- HgBiOTe (space group Cmme), at p = 1.5 GPa: optB86b-vdW electronic density of states near the Fermi level (within about 0.2 eV) 0.626 states/eV per atom
- C11b FeAl₂: r2SCAN meta-GGA bulk modulus B0 165 GPa
- Hf2Al (space group P-62m): HSE06 hybrid DFT formation energy per atom -0.23 eV per atom
- BaPdAgIn (space group R3m): LDA+SOC electronic density of states near the Fermi level (within about 0.2 eV) 0.579 states/eV per atom, Fermi velocity averaged over the Fermi surface 5.493 10⁵ m/s
- β-AgAlO₂, (001) biaxial strain, ε = -2.4%: GGA-PBEsol (remark: doubtful) orientationally averaged electronic relative permittivity εr,∞ 4.585, long-wavelength refractive index n∞ averaged over polarisation directions 2.141
- LuAuTe₂ (space group R-3m): r2SCAN meta-GGA effective mass of electrons 0.24 m_0
- Sr₂Ni₃P₄ (space group P-4m2): PET-OMat-S (machine-learned potential) bulk modulus B0 95 GPa
- Fe3GaSi2 (space group P6/mmm): DFT-LDA (remark: doubtful: it includes the strain energy of another functional's geometry) formation energy per atom -0.42 eV per atom
- B1 BaO: r2SCAN meta-GGA bulk modulus B0 76 GPa; vs expt.: bulk modulus 75.4 GPa
- Ti₂Ni (space group I4/mmm), (001) biaxial strain, ε = +2.4%: r2SCAN meta-GGA a 3.064 angstrom, unit-cell parameter c 9.425 angstrom, ρ 5.798 g/cm³, average nearest-neighbor distance 2.626 angstrom, shortest Ti–neighbor distance in the first coordination shell 2.626 angstrom, longest Ti bond length in the first coordination shell 3.228 angstrom
- PdAuAg (space group I4mm): EAM (force field) cell volume per atom 16.1 Å³/atom
- CdZnSi₂SbP₃ (space group P1), at p = 8 GPa: MACE-MPA-0 (machine-learned potential) lowest zone-center optical phonon frequency (negative if imaginary) 48.08 cm-1
- BaCd₄La (space group F-43m): PET-OMat-S (machine-learned potential) longitudinal wave velocity of the polycrystalline aggregate 2.719 km s⁻¹, aggregate shear-wave velocity VS 1.326 km s⁻¹, Debye temperature ΘD from the average sound velocity 144.9 K
- CsIF₆ (space group R-3m): SevenNet-l3i5 (machine-learned potential) elastic stiffness constant C44 2.88 GPa, Poisson's ratio (Voigt–Reuss–Hill average) 0.326, longitudinal wave velocity of the polycrystalline aggregate 2.428 km s⁻¹, aggregate shear-wave velocity VS 1.234 km s⁻¹, Debye temperature ΘD from the average sound velocity 150.8 K
- NiPtAl2 (space group P4/mmm), +1.6% uniaxial strain along [001]: r2SCAN meta-GGA a 4.029 angstrom, unit-cell parameter c 3.258 angstrom, ρ 9.659 g/cm³, average nearest-neighbor distance 2.591 angstrom, shortest Pt–neighbor distance in the first coordination shell 2.591 angstrom, longest Pt bond length in the first coordination shell 3.258 angstrom
- AlIn2Se2S2 (space group C2/m): MACE-MPA-0 (machine-learned potential) (remark: without LO-TO splitting) top zone-centre optical mode 237 cm-1
- BaSnF6 (space group Fm-3m), +1.6% biaxial strain in the (001) plane: PBEsol+D3 cell volume per atom 24.3 Å³/atom
- Cd₃SnSeTe₃ (space group P4/mmm): GGA-PBEsol cell volume per atom 26.8 Å³/atom
- Zr₂PdCu (space group P4/mmm): r2SCAN meta-GGA lowest zone-center optical phonon frequency (negative if imaginary) 68.18 cm-1
- AuAl (space group P213): HSE06 hybrid DFT (remark: without LO-TO splitting) top zone-centre optical mode 266 cm-1
- YNiIn₂ (space group Cmcm): PET-OMat-S (machine-learned potential) cell volume per atom 21.0 Å³/atom; vs expt.: volume 20.52 Å³/atom (diffraction)
- Ba3La (space group P-6m2): SevenNet-0 (machine-learned potential) arithmetic mean of the Voigt and Reuss shear moduli 3.84 GPa, Young's modulus (Voigt–Reuss–Hill average) 10.28 GPa, elastic stiffness constant C11 17.32 GPa, elastic stiffness constant C12 9.59 GPa, elastic stiffness constant C13 6.34 GPa, elastic stiffness constant C33 15.81 GPa
- 3R-MoTe2 (space group R3m), at 3 GPa: B1WC theoretical Eg^dir 1.842 eV; vs expt.: MoTe2 (P63/mmc) at ambient pressure: smallest direct gap 1.06 eV (spectroscopic ellipsometry)
- Hg₂Cu₃S₃Te₂ (space group R3m): MACE-MPA-0 (machine-learned potential) cell volume per atom 23.9 Å³/atom